In₂GaAl₃N₆ (space group Cm), +1.5% (001) biaxial strain | PBE+D3 (remark: doubtful) | hole mass (harmonic mean over directions): 0.571 m_e
Pb2Zr2N3F3 (space group Pmmm) | PBEsol | volume: 14.9 Å³/atom
monoclinic barium bismuth oxide (space group C2/m), +1% uniaxial deformation along [010] | PET-OMAD-S (machine-learned potential) | volume: 16.5 Å³/atom; vs experiment: unstrained BaBiO3 (C2/m): volume 16.51 Å³/atom (diffraction)
CdHg2Zn2S5 (space group Imm2), -0.75% biaxial strain in the (010) plane | r2SCAN | hole mass (harmonic mean over directions): 0.327 m_e | energy relative to the unstrained cell: 0.869 meV/atom | mean in-plane stress, positive in tension: -0.724 GPa
lithium zinc nitride (LiZnN) (space group P4/nmm) | r²SCAN0 (remark: doubtful: it includes the strain energy of another functional's geometry) | energy relative to the F-43m order: 97.92 meV/atom
Ga4SbAs3 (space group P-43m) | PET-MAD-S 1.6 (machine-learned potential) | energy of formation: -0.37 eV/atom
anatase-type stannic oxide | CHGNet 0.3.0 (machine-learned potential) | volume: 14.3 Å³/atom; vs experiment: SnO2 (P42/mnm): volume 11.92 Å³/atom (diffraction)
TiMoCN (space group P3m1) | PET-OMAD-S (machine-learned potential) | bulk modulus: 283 GPa
Ti2Ni2GaP (space group R3m) | r2SCAN | mean electron mass: 1.01 m_e
Ca3AsCl3 (space group Pm-3m) | GW (G0W0@PBEsol) | computed smallest direct gap: 3.312 eV
Hf₂ZrNbO₈ (space group Pmm2), +1.6% (001) biaxial strain | PET-OMat-S (machine-learned potential) | volume: 11.5 Å³/atom
TeMoO₆ (space group I4/m) | PBE | energy of formation: -1.27 eV/atom
NbTaTi₆Si₈ (space group Pmm2) | PBE | volume: 15.1 Å³/atom
GaB₃P₂Sb₂ (space group R3m) | PBE (remark: doubtful) | mean electron mass: 0.35 m_e
GaSnTe₂ (space group P4/mmm) | PBEsol | energy of formation: -0.21 eV/atom
ordered GaSb₀.₅As₀.₅ (space group P-4m2), +2.25% [100]/[001] shear strain | LDA | mean distance to the nearest neighbour: 2.511 Å | shortest distance from As to its first shell of neighbours: 2.461 Å | longest distance from As to its first shell of neighbours: 2.486 Å